At the GFN1-xTB (tight binding) level, β-tin Si (I41/amd) (+4.5% uniaxial strain along [110], other dimensions held) (remark: without LO-TO splitting) shows an ω_max(Γ) of 259 cm^-1. When unstrained Si (diamond, Fd-3m) is measured, the highest zone-centre phonon is 521 cm⁻¹ (Raman scattering).
According to PBEsol, TaNO (C2/m) (-0.5% uniaxial strain along [010]) has a volume of 13.4 Å3/atom. Measurements on unstrained TaNO (C2/m) find a volume of 13.51 Å³/atom (diffraction).
At the PBE level, Li2Pd (P6/mmm) shows an E_f of -0.37 eV/atom.
According to r²SCAN, Pb3ZrNb2O9 (P4/mmm) (-1% biaxial strain in the (001) plane) has an out-of-plane strain normal to (001) of 0.666 %.
At the PBE+D3(BJ) level, SnPtS4 (C2/m) shows a Voigt–Reuss–Hill shear modulus of 26.83 GPa, a Young's modulus E in the Hill approximation of 66.32 GPa and an isotropic Poisson ratio (VRH) of 0.236.
At the PBE+D3(BJ) level, VSnS4 (P-3m1) shows a frequency of the lowest Γ-point optical mode (negative values denote imaginary frequencies) of -134.4 cm^-1.
At the WC level, Hf5NbN6 (P-3m1) (-0.5% isotropic strain within the (0001) plane) shows a density of electronic states g(E) within roughly 0.4 eV on either side of the Fermi level of 0.316 states/eV per atom.
According to rev-vdW-DF2, GeBiSbTe4 (R3m) (-1% isotropic strain within the (0001) plane) has a computed energy band gap of 0.25 eV. Experimentally, unstrained GeBiSbTe4 (trigonal, R-3m) has a band gap of 0.2 eV.
At the PBEsol level, ordered PtSi0.25Ge0.75 (Pm) shows an E_f of -0.56 eV/atom.
According to PBE, BaPTe3 (P21/c) (remark: doubtful) has a direction-averaged hole mass m_h (harmonic mean) of 0.713 m_e.
At the SevenNet-0 (machine-learned potential) level, La2ScAl3O9 (Cmmm) shows a frequency of the lowest Γ-point optical mode (negative values denote imaginary frequencies) of -230.9 cm^-1.
At the PBEsol level, PbNi3S4 (Pmmm) shows an E_f of -0.33 eV/atom.
According to PBE, AlSc2N3 (P-3m1) has a unit cell dimension a of 3.105 Å, a c of 7.554 Å, a mass density of 4.184 g/cc and an average nearest-neighbor distance ⟨d_NN⟩ of 2.174 Å.
According to PBEsol, YInAlN3 (C2/m) (with the lattice vectors of ScInAlN3) (remark: without LO-TO splitting) has an ω_max(Γ) of 696 cm^-1.
At the r²SCAN level, Nb4TaVC2N4 (Cm) (+2% strain along [100], no Poisson relaxation) shows a density of electronic states g(E) within roughly 0.4 eV on either side of the Fermi level of 0.484 states/eV per atom, a strain energy per atom of 6.917 meV/atom and a uniaxial tensile stress (negative in compression) of 10.42 GPa.
According to PBE+D3(BJ)+U, a 2D slab of CdSn5O6 (with the lattice vectors of MgSn5O6) (remark: doubtful) has an E_vac − E_CBM of 3.41 eV.